{"compound": "MgCr₂Nb₂S₈", "space_group": "Imm2, no. 44", "method": "r2SCAN", "volume [A^3/atom]": 19.7}
{"compound": "LaCu₂Ga₂", "space_group": "P4/nmm, no. 129", "method": "r2SCAN", "volume [A^3/atom]": 18.3}
{"compound": "NaMgScMoO₆", "space_group": "P2₁, no. 4", "method": "r2SCAN", "volume [A^3/atom]": 10.7}
{"compound": "Ca₂TiSnSi₂O₁₀", "space_group": "P-1, no. 2", "method": "r2SCAN", "volume [A^3/atom]": 11.9}
{"compound": "zircon-type hafnium(IV) silicate", "experiment": "volume = 10.73 Å³/atom (diffraction)", "method": "r²SCAN+rVV10", "volume [A^3/atom]": 10.7}
{"compound": "Ba2Cu2CoO2S2", "space_group": "I4/mmm", "method": "r2SCAN", "volume [A^3/atom]": 17.3}
{"compound": "Zr₂SiN", "space_group": "P6₃/mmc, no. 194", "method": "r2SCAN", "volume [A^3/atom]": 15.5}
{"compound": "Pd3PtIn4", "space_group": "Im-3m", "method": "r2SCAN", "volume [A^3/atom]": 17.5}
{"compound": "MnCoGa", "space_group": "I4mm, no. 107", "method": "r2SCAN", "volume [A^3/atom]": 12.8}
{"compound": "Cd₃AlO₄", "space_group": "I-42m, no. 121", "method": "r2SCAN", "volume [A^3/atom]": 14.6}
{"compound": "Sc₂SnTe₄", "space_group": "Pnma, no. 62", "method": "HSE06", "volume [A^3/atom]": 30.4}
{"compound": "alpha-pentatantalum trisilicide", "experiment": "volume = 15.76 Å³/atom (diffraction)", "method": "r²SCAN+rVV10", "volume [A^3/atom]": 15.7}
{"compound": "Mg₂Co₃Si", "space_group": "P6₃/mmc, no. 194", "method": "r2SCAN", "volume [A^3/atom]": 13.2}
{"compound": "AlS", "space_group": "R3m", "method": "HSE06", "volume [A^3/atom]": 24.5}
{"compound": "LaBiO2I2", "space_group": "Pmma", "method": "r²SCAN+D4", "volume [A^3/atom]": 25.9}
{"compound": "Li₄GaSbO₆", "space_group": "C2, no. 5", "method": "r2SCAN", "volume [A^3/atom]": 9.2}
{"compound": "Ga₃Te₂S₂", "space_group": "C2/m, no. 12", "method": "r2SCAN", "volume [A^3/atom]": 22.6}
{"compound": "Ta3W2Os", "space_group": "P-3m1", "method": "r2SCAN", "volume [A^3/atom]": 16.5}
{"compound": "AgCuHgSiTe₄", "space_group": "I-4, no. 82", "method": "r2SCAN", "volume [A^3/atom]": 29.7}
{"compound": "RbAl(SeO₄)₂", "space_group": "P-3m1, no. 164", "method": "r²SCAN+rVV10", "volume [A^3/atom]": 15.4}
{"compound": "Ba₂BiInSe₅", "space_group": "Cmc2₁, no. 36", "experiment": "volume = 30.29 Å³/atom (293 K, diffraction)", "method": "r²SCAN+rVV10", "volume [A^3/atom]": 30.4}
{"compound": "CsAu₃Pb₄", "space_group": "Cmcm, no. 63", "method": "r2SCAN", "volume [A^3/atom]": 30.8}
{"compound": "CoAs₂O₆", "space_group": "P-31m, no. 162", "method": "r²SCAN+U", "volume [A^3/atom]": 9.9}
{"compound": "SrBiSe2F", "space_group": "P4/nmm", "method": "r²SCAN+rVV10", "volume [A^3/atom]": 24.9}
{"compound": "MgGa₂SnN₄", "space_group": "Pmn2₁, no. 31", "method": "rev-vdW-DF2", "volume [A^3/atom]": 12.8}
{"compound": "Nb₃Ru₅B₂", "space_group": "P4/mbm, no. 127", "method": "r2SCAN", "volume [A^3/atom]": 13.3}
{"compound": "RbAu₃Al₄", "space_group": "P4/mmm, no. 123", "method": "r2SCAN", "volume [A^3/atom]": 22.4}
{"compound": "ilmenite-type manganese metagermanate", "space_group": "R-3, no. 148", "experiment": "MnGeO3 (Pbca): volume = 12.07 Å³/atom (diffraction)", "method": "r2SCAN", "volume [A^3/atom]": 10.4}
{"compound": "YPt₂Zn₄", "space_group": "I4/mmm, no. 139", "method": "r2SCAN", "volume [A^3/atom]": 16.0}
{"compound": "Li₅YS₄", "space_group": "C2/m, no. 12", "method": "r²SCAN+rVV10", "volume [A^3/atom]": 17.2}
{"compound": "Co₃InN", "space_group": "Pm-3m, no. 221", "method": "r2SCAN", "volume [A^3/atom]": 11.2}
{"compound": "CaPd₂Ga", "space_group": "P6₃/mmc, no. 194", "method": "r2SCAN", "volume [A^3/atom]": 19.3}